First-principles data

- W4Se3Te5 (space group Pm), +1.5% biaxial strain in the (001) plane: r2SCAN+D3(BJ) lattice parameter a 6.219 Å, b 3.476 Å, unit cell dimension c 13.62 Å, density ρ 9.083 g cm⁻³, mean nearest-neighbour (NN) spacing 2.662 Å, minimum first-shell distance around W 2.533 Å
- MoMnGe2 (space group P2_1, no. 4), +1% biaxial strain parallel to (001): DFT-PBE lattice parameter a 4.983 Å, b 4.931 Å, unit cell dimension c 4.913 Å, density ρ 8.148 g cm⁻³, mean nearest-neighbour (NN) spacing 2.505 Å, minimum first-shell distance around Ge 2.497 Å
- Ga3Sb2As (space group P3m1, no. 156), +1.5% biaxial strain parallel to (0001): DFT-PBEsol lattice parameter a 4.291 Å, unit cell dimension c 10.27 Å, density ρ 5.348 g cm⁻³, mean nearest-neighbour (NN) spacing 2.570 Å, minimum first-shell distance around As 2.470 Å, maximum first-shell bond length around arsenic 2.578 Å
- Cu5Ni3 (space group P2/m, no. 10), -0.75% biaxial strain parallel to (010): DFT-PBE lattice parameter a 4.360 Å, b 2.548 Å, unit cell dimension c 8.343 Å, density ρ 8.985 g cm⁻³, mean nearest-neighbour (NN) spacing 2.503 Å, minimum first-shell distance around Ni 2.497 Å
- NbTaO4 (space group P2_1/c, no. 14), -3% strain applied along the [100] axis: DFT-r2SCAN lattice parameter a 5.558 Å, b 5.040 Å, unit cell dimension c 5.675 Å, density ρ 8.013 g cm⁻³, mean nearest-neighbour (NN) spacing 1.999 Å, minimum first-shell distance around O 1.997 Å
- cubic BaSnO3 (space group Pm-3m): DFT-PBE lattice parameter a 4.174 Å, density ρ 6.940 g cm⁻³, mean nearest-neighbour (NN) spacing 2.260 Å, minimum first-shell distance around Sn 2.087 Å, maximum first-shell bond length around tin 2.087 Å [experiment: a = 4.115 Å (cubic perovskite), density = 7.24 g/cm³]
- ZnCdSeTe (space group P3m1, no. 156): DFT-PBEsol lattice parameter a 4.256 Å, unit cell dimension c 7.110 Å, density ρ 5.723 g cm⁻³, mean nearest-neighbour (NN) spacing 2.582 Å
- MoWS3Te (space group P-6m2, no. 187): PBE+D3(BJ) lattice parameter a 3.227 Å, unit cell dimension c 25.11 Å, density ρ 7.385 g cm⁻³, mean nearest-neighbour (NN) spacing 2.487 Å
- V3Mn3Ga2N2 (space group P-4m2), -1% biaxial strain in the (110) plane: DFT-PBE lattice parameter a 3.876 Å, unit cell dimension c 7.649 Å, density ρ 7.012 g cm⁻³, mean nearest-neighbour (NN) spacing 2.071 Å, minimum first-shell distance around Ga 2.658 Å, maximum first-shell bond length around gallium 2.788 Å
- 6H-SiC (space group P6_3mc, no. 186): DFT-PBE lattice parameter a 3.095 Å, unit cell dimension c 15.19 Å, density ρ 3.172 g cm⁻³, mean nearest-neighbour (NN) spacing 1.895 Å, shortest interatomic distance involving Si 1.894 Å [experiment: a = 3.073, c = 15.079 Å (6H), density = 3.211 g/cm³ (6H, theoretical full density)]
- W2SrBaO8 (space group I-4, no. 82), +0.75% biaxial strain parallel to (001): DFT-PBEsol lattice parameter a 5.563 Å, unit cell dimension c 12.11 Å, density ρ 6.387 g cm⁻³, mean nearest-neighbour (NN) spacing 1.936 Å, minimum first-shell distance around O 1.794 Å, maximum first-shell bond length around oxygen 1.797 Å
- GaAl2As3 (space group P3m1), -2.4% biaxial strain in the (0001) plane: DFT-PBEsol lattice parameter a 3.926 Å, unit cell dimension c 9.974 Å, density ρ 4.347 g cm⁻³, mean nearest-neighbour (NN) spacing 2.427 Å, minimum first-shell distance around Al 2.424 Å, maximum first-shell bond length around aluminum 2.459 Å
- rock-salt PbSe (space group Fm-3m): DFT-r2SCAN lattice parameter a 6.179 Å, density ρ 8.059 g cm⁻³, mean nearest-neighbour (NN) spacing 3.089 Å, minimum first-shell distance around Se 3.089 Å, maximum first-shell bond length around selenium 3.089 Å [experiment: a = 6.117 Å (NaCl type, 300 K), density = 8.1 g/cm³ (clausthalite, cubic, single crystal)]
- In4SeS3 (space group Pm, no. 6): DFT-PBEsol lattice parameter a 4.395 Å, b 3.985 Å, unit cell dimension c 10.77 Å, density ρ 5.587 g cm⁻³, mean nearest-neighbour (NN) spacing 2.539 Å, ∠(a, c) of the conventional cell 90.30 deg
- WSe3 (space group P4/mbm), +1.5% biaxial strain in the (001) plane: PBE+D3(BJ) lattice parameter a 11.98 Å, unit cell dimension c 3.829 Å, density ρ 5.085 g cm⁻³, mean nearest-neighbour (NN) spacing 2.310 Å, minimum first-shell distance around Se 2.268 Å, maximum first-shell bond length around selenium 2.437 Å
- Co2HfSi2 (space group I4/mmm): DFT-PBEsol lattice parameter a 3.689 Å, unit cell dimension c 9.522 Å, density ρ 9.035 g cm⁻³, mean nearest-neighbour (NN) spacing 2.342 Å, minimum first-shell distance around Si 2.214 Å, maximum first-shell bond length around silicon 2.312 Å
- TiW2HfO8 (space group Cmmm, no. 65), +1% strain applied along the [001] axis: DFT-r2SCAN lattice parameter a 6.665 Å, b 6.885 Å, unit cell dimension c 5.960 Å, density ρ 8.767 g cm⁻³, mean nearest-neighbour (NN) spacing 1.995 Å, minimum first-shell distance around Hf 2.051 Å
- BiTeCl (space group P6_3mc, no. 186), +4.5% biaxial strain parallel to (0001): PBE+D3(BJ) lattice parameter a 4.435 Å, unit cell dimension c 11.70 Å, density ρ 6.199 g cm⁻³, mean nearest-neighbour (NN) spacing 3.016 Å, minimum first-shell distance around Cl 2.996 Å, maximum first-shell bond length around chlorine 2.996 Å [experiment: BiTeCl (hexagonal layered low-pressure phase, P63mc): a = 4.245, c = 12.399 Å (single crystal, single-crystal XRD)]
- Pb2TiSnO6 (space group Pmm2), +0.5% biaxial strain in the (010) plane: DFT-PBE lattice parameter a 4.054 Å, b 7.974 Å, unit cell dimension c 4.299 Å, density ρ 8.088 g cm⁻³, mean nearest-neighbour (NN) spacing 2.065 Å, minimum first-shell distance around O 1.758 Å
- PbHgSTe (space group P4/mmm, no. 123), 1.5 GPa: DFT-PBE lattice parameter a 4.162 Å, unit cell dimension c 6.415 Å, density ρ 8.480 g cm⁻³, mean nearest-neighbour (NN) spacing 2.943 Å, average of the 6 shortest interatomic distances from the Pb site 3.031 Å
- Hg3Pb2SeTe4 (space group Imm2, no. 44): DFT-PBEsol lattice parameter a 4.585 Å, b 27.37 Å, unit cell dimension c 5.560 Å, density ρ 7.644 g cm⁻³, mean nearest-neighbour (NN) spacing 2.811 Å, minimum first-shell distance around Te 2.785 Å
- Al3InO6 (space group R3): DFT-PBE lattice parameter a 5.005 Å, unit cell dimension c 13.46 Å, density ρ 4.976 g cm⁻³, mean nearest-neighbour (NN) spacing 1.912 Å
- CuScTe2 (space group P3m1, no. 156), -2% strain applied along the [11-20] axis: DFT-PBE lattice parameter a 4.238 Å, unit cell dimension c 6.832 Å, density ρ 5.765 g cm⁻³, mean nearest-neighbour (NN) spacing 2.661 Å, minimum first-shell distance around Sc 2.901 Å, maximum first-shell bond length around scandium 3.030 Å
- Sn3GeSi2N8 (space group Pm, no. 6), +2% strain applied along the [001] axis: DFT-PBE lattice parameter a 8.174 Å, b 3.193 Å, unit cell dimension c 8.510 Å, density ρ 5.093 g cm⁻³, mean nearest-neighbour (NN) spacing 1.859 Å, minimum first-shell distance around Ge 1.838 Å